Task: estimate the GW (G0W0@PBEsol) result for Sr2Zn3CdO6 in C2.
Answer: computed smallest direct gap 2.098 eV

Task: estimate the HSEsol+SOC result for MgCu₂GeSe₃Te in Cm (on the lattice of MgCu2SiSe3Te).
Answer: computed smallest direct gap 1.145 eV

Q: What does GW (G0W0@HSE06) give for RbSc₂Cl₇ in Cmmm (+1.5% biaxial strain in the (001) plane)?
A: The computed smallest direct gap is 5.511 eV.

Q: What does SCAN+rVV10 give for In₂Ga₂Se₃Te in R3m?
A: The computed smallest direct gap is 0.813 eV.

Q: What does evGW0@r2SCAN give for MgZrIrTl in F-43m (on the lattice of MgZrIrAl)?
A: The computed smallest direct gap is 1.484 eV.

Q: What does HISS give for In₅As₂Sb₃ in Imm2 (-1.5% biaxial strain in the (001) plane)?
A: The computed smallest direct gap is 0.481 eV, the energy relative to the unstrained cell is 3.589 meV/atom and the mean in-plane stress, positive in tension is -1.240 GPa.
In experiments on unstrained InAs0.4Sb0.6 (alloy, F-43m), the optical gap is 0.1 eV (298 K, approximate composition of gap minimum; may be raised by Moss-Burstein shift, optical absorption).

Task: estimate the PBEsol result for fergusonite yttrium orthotantalate in C2/c (+3% uniaxial strain along [100]).
Answer: computed smallest direct gap 4.247 eV
Experimentally, unstrained YTaO4 (C2/c) has an optical gap of 5.0 eV (single crystal, absorption edge from Tauc plots of polarized transmittance).

Task: estimate the GW (G0W0@r2SCAN) result for dipotassium hexafluorozirconate in P3̄1m.
Answer: computed smallest direct gap 11.24 eV

Q: What does DD-PBE0 give for tellurium(VI) oxide in R3̄c (-0.8% uniaxial strain along [0001])?
A: The computed smallest direct gap is 3.279 eV.

Task: estimate the GW (G0W0@PBE) result for GaAl₂P₃ in P3m1 (+2% uniaxial strain along [0001]).
Answer: computed smallest direct gap 2.887 eV

Task: estimate the B3PW91 result for CuAgHgSnS₄ in I4̄.
Answer: computed smallest direct gap 1.048 eV

Task: estimate the DD-PBE0 result for theta-aluminum(III) oxide.
Answer: computed smallest direct gap 8.300 eV
When Al2O3 (α, R-3c) is measured, the band gap is 8.7 eV (single crystal).

Q: What does HSE06 give for Pb₅SSe₂Te₂ in I4mm?
A: The computed smallest direct gap is 0.938 eV.

Task: estimate the HSE06 result for LuScAu₂O₆ in P2/m (+3% biaxial strain in the (100) plane).
Answer: computed smallest direct gap 1.759 eV, energy relative to the unstrained cell 26.74 meV/atom and mean in-plane stress, positive in tension 10.19 GPa

Task: estimate the HSE06 result for SnGe2SiO8 in Immm.
Answer: computed smallest direct gap 4.153 eV and hole mass (harmonic mean over directions) 1.329 m_e

Q: What does HSE06 give for zinc-blende SiGe (+3.6% shear strain between [001] and [110])?
A: The computed smallest direct gap is 2.283 eV, the energy relative to the unstrained cell is 6.695 meV/atom and the shear stress is 2.797 GPa.

Task: estimate the PBEsol result for In₅Al₂P₄As₃ in R3m.
Answer: computed smallest direct gap 0.481 eV

Task: estimate the PBEsol result for MgGeTe₂ in R3̄m.
Answer: computed smallest direct gap 1.234 eV

Task: estimate the HSE06@PBE result for MgZnO₂ in P6̄m2 (at 1.5 GPa).
Answer: computed smallest direct gap 3.889 eV
Experimentally, MgZnO2 (alloy, P63mc) has a band gap of 4.5 eV (film).

Task: estimate the MN12-SX result for In4Al2AsPSb4 in C2.
Answer: computed smallest direct gap 0.362 eV

Task: estimate the PBEsol result for BaTaNbO₆ in Cm (+1.5% uniaxial strain along [001]).
Answer: computed smallest direct gap 3.733 eV

Task: estimate the RS-DDH result for BaCaTe₂ in R3m.
Answer: computed smallest direct gap 2.957 eV

Q: What does r2SCAN give for lutetium oxide bromide in P4/nmm (on the lattice of LaOBr)?
A: The computed smallest direct gap is 3.870 eV.

Task: estimate the HSE06 result for IrAsTe in P213 (on the lattice of IrSbTe).
Answer: computed smallest direct gap 1.926 eV

Q: What does B3PW91 give for B2PAs in Pmc21?
A: The computed smallest direct gap is 2.316 eV.

Task: estimate the HSE06 result for Ga2AsSb in Pmm2.
Answer: computed smallest direct gap 0.540 eV
Experiment gives GaAs0.5Sb0.5 (alloy, F-43m) a band gap of 0.81 eV.

Task: estimate the MS2 result for SrMg2H6 in P4/mmm (at 4 GPa).
Answer: computed smallest direct gap 3.307 eV

Task: estimate the r2SCAN+D4 result for selenious anhydride in Pmc2₁ (+2% uniaxial strain along [010]).
Answer: computed smallest direct gap 4.491 eV

Task: estimate the r2SCAN result for YScAlN₃ in P3m1.
Answer: computed smallest direct gap 1.941 eV

Q: What does B3PW91 give for Be2HgZnSe4 in P3m1?
A: The computed smallest direct gap is 1.793 eV.

Task: estimate the HSE06 result for RhAsSe in P2₁3 (-1.5% biaxial strain in the (111) plane).
Answer: computed smallest direct gap 1.900 eV

Task: estimate the QSGW result for LiSc₂TaO₆ in R3 (+2.25% biaxial strain in the (0001) plane, other dimensions held).
Answer: computed smallest direct gap 7.577 eV